Computed values

formula & symmetry & case & observed & functional & result \\
\hline
NaBa$_{2}$PuO$_{6}$ & No. 14 & - & - & r²SCAN, averaged at 300 K & mean hole mass 7.31 mₑ \\
RbKMn$_{2}$N$_{2}$ & No. 99 & - & - & r²SCAN & energy of formation -0.31 eV/atom \\
Rb2SnCl6 & Fm-3m & - & optical gap 4.42 eV (powder, diffuse reflectance) & G0W0 with the Bethe-Salpeter equation (from r²SCAN) & calculated optical gap by G0W0 and the Bethe-Salpeter equation 4.30 eV; energy of the lowest direct exciton by G0W0 and the Bethe-Salpeter equation 4.30 eV; calculated binding energy of the exciton that the optical gap counts 1.05 eV \\
ThPtGe & No. 38 & - & - & r²SCAN & volume 22.1 Å³/atom \\
Hg3Al6S11 & P1 & - & - & r²SCAN & density 4.00 g/cm³; energy above competing phases 38 meV/atom; cohesive energy 3.74 eV/atom \\
Ca2Mg3In & P63/mmc & - & - & r²SCAN & volume 27.0 Å³/atom \\
LuCdAl & No. 186 & - & - & r²SCAN & volume 21.7 Å³/atom \\
GaCrV$_{2}$O$_{6}$ & No. 146 & - & - & r²SCAN+U & volume 10.0 Å³/atom \\
Rb$_{2}$NiF$_{6}$ & No. 225 & - & - & r²SCAN+rVV10 & bulk modulus 26 GPa \\
fcc Ir & Fm-3m & - & - & GGA-PBE & energy of formation 0.00 eV/atom \\
NiFe$_{2}$OF$_{6}$ & No. 15 & - & - & r²SCAN+U & density 4.36 g/cm³ \\
Pt5GaP & P4/mmm & - & - & r²SCAN & density 16.94 g/cm³; energy above competing phases -15 meV/atom; cohesive energy 5.44 eV/atom; states at Fermi level 0.14 per eV per atom \\
SrAgPb & No. 187 & - & - & r²SCAN & volume 28.7 Å³/atom \\
Li$_{3}$LaCrN$_{3}$ & No. 162 & - & - & r²SCAN & density 4.68 g/cm³; cohesive energy 4.17 eV/atom \\
V2OsBeP2 & P-4m2 & - & - & r²SCAN+rVV10 & volume 11.9 Å³/atom \\
RbSbO$_{2}$ & No. 15 & - & - & HSE & calculated least direct gap 3.23 eV \\
GdGaWO$_{6}$ & No. 2 & - & - & r²SCAN & energy of formation -2.69 eV/atom \\
CsIO$_{4}$ & No. 141 & - & - & r²SCAN & energy of formation -0.74 eV/atom \\
KLiYF$_{5}$ & No. 14 & - & - & diffusion Monte Carlo on cohesion (with LDA's fixed nodes) & cohesive energy by diffusion Monte Carlo 5.19 eV per atom \\
Lu2CI & P63/mmc & - & - & r²SCAN & density 9.76 g/cm³; cohesive energy 5.26 eV/atom; states at Fermi level 0.52 per eV per atom \\
Pt$_{2}$Te$_{3}$ & No. 166 & without spin polarization & - & optB86b-vdW & energy of formation -0.35 eV/atom \\
LaRu$_{2}$As$_{2}$ & No. 139 & - & - & r²SCAN+rVV10 & bulk modulus 112 GPa \\
Sc2OsCu & Fm-3m & - & - & r²SCAN & calculated band gap 0.00 eV \\
Cs2Zn3Nb2S9 & P1 & - & - & G0W0 with the Bethe-Salpeter equation (from r²SCAN) & calculated optical gap by G0W0 and the Bethe-Salpeter equation 2.67 eV; energy of the lowest direct exciton by G0W0 and the Bethe-Salpeter equation 2.67 eV; calculated binding energy of the exciton that the optical gap counts 0.82 eV \\